C5H7Br3N2 (P21/c): theory against experiment

Volume
- calculated, r²SCAN+rVV10: 12.64 Å³/atom
- expt.: 12.98 Å³/atom (150 K, diffraction)